First-principles data

At the r²SCAN level, K6Au2Si5Ge3 (Pm) shows a density of 3.453 g/cm³, a mean distance to the nearest neighbour of 2.776 Å, a lattice constant a of 5.973 Å, a lattice constant b of 11.93 Å, a lattice constant c of 6.663 Å and a β of the conventional cell of 90.00 °.
According to GGA-PBE, K₃Ag₆Nb₂PS₁₂ (I222, orthorhombic) has a density of 3.782 g/cm³, a mean distance to the nearest neighbour of 2.431 Å, a lattice constant a of 6.666 Å, a lattice constant b of 9.016 Å, a lattice constant c of 19.96 Å and a mean distance from P to its 4 nearest neighbours of 2.073 Å.
At the GGA-PBEsol level, Li3Ag (Pm-3m) shows a density of 3.252 g/cm³, a mean distance to the nearest neighbour of 2.853 Å, a lattice constant a of 4.035 Å, a mean distance from Li to its 12 nearest neighbours of 2.853 Å and a mean distance from Ag to its 12 nearest neighbours of 2.853 Å.
According to GGA-PBEsol, MoWO₆ (P1̄, triclinic) has a density of 5.836 g/cm³, a mean distance to the nearest neighbour of 1.776 Å, a lattice constant a of 5.218 Å, a lattice constant b of 5.290 Å, a lattice constant c of 7.749 Å and a mean distance from W to its 6 nearest neighbours of 1.929 Å.
According to GGA-PBEsol, Ba₂CaPbO (P4/mmm, tetragonal) has a density of 6.111 g/cm³, a mean distance to the nearest neighbour of 2.803 Å, a lattice constant a of 5.476 Å, a lattice constant c of 4.874 Å, a mean distance from Ba to its 2 nearest neighbours of 2.738 Å and a mean distance from Ca to its 2 nearest neighbours of 2.437 Å.
At the GGA-PBEsol level, HfSi₂N₄ (Cc, monoclinic) shows a density of 6.513 g/cm³, a mean distance to the nearest neighbour of 1.761 Å, a lattice constant a of 6.202 Å, a lattice constant b of 9.590 Å, a lattice constant c of 5.681 Å and a β of the conventional cell of 118.7 °.
According to GGA-PBE, Co₂NiFe (P4/mmm, tetragonal) has a density of 8.685 g/cm³, a mean distance to the nearest neighbour of 2.497 Å, a lattice constant a of 3.531 Å, a lattice constant c of 3.564 Å, a mean distance from Ni to its 12 nearest neighbours of 2.505 Å and a mean distance from Co to its 12 nearest neighbours of 2.505 Å.
At the GGA-PBEsol level, CdP2 (I4122) shows a density of 4.459 g/cm³, a mean distance to the nearest neighbour of 2.337 Å, a lattice constant a of 7.659 Å, a lattice constant c of 4.427 Å and a mean distance from P to its 4 nearest neighbours of 2.402 Å. Measurements on it find a = 7.683, c = 4.46 Å (X-ray diffraction). Measurements on CdP2 (tetragonal) find a density of 4.19 g/cm³.
According to GGA-PBEsol, SrMgHfTiO₆ (Pmm2, orthorhombic) has a density of 5.529 g/cm³, a mean distance to the nearest neighbour of 1.993 Å, a lattice constant a of 5.559 Å, a lattice constant b of 5.613 Å, a lattice constant c of 4.180 Å and a mean distance from Sr to its 12 nearest neighbours of 2.877 Å.
According to r²SCAN, Ga₄As₃Sb (Pmm2, orthorhombic) has a density of 5.365 g/cm³, a mean distance to the nearest neighbour of 2.479 Å, a lattice constant a of 4.095 Å, a lattice constant b of 8.194 Å, a lattice constant c of 5.767 Å and a mean distance from Ga to its 4 nearest neighbours of 2.506 Å.
At the GGA-PBEsol level, ScLaBiFeO₆ (R3, rhombohedral) (remark: not the ground state) shows a density of 7.091 g/cm³, a mean distance to the nearest neighbour of 2.071 Å, a lattice constant a of 5.652 Å, a lattice constant c of 13.83 Å, a mean distance from Bi to its 6 nearest neighbours of 2.381 Å and a mean distance from La to its 6 nearest neighbours of 2.491 Å.
According to GGA-PBEsol, NaLiGeTeO₆ (R3, rhombohedral) has a density of 4.576 g/cm³, a mean distance to the nearest neighbour of 1.959 Å, a lattice constant a of 5.088 Å and a mean distance from Na to its 6 nearest neighbours of 2.394 Å.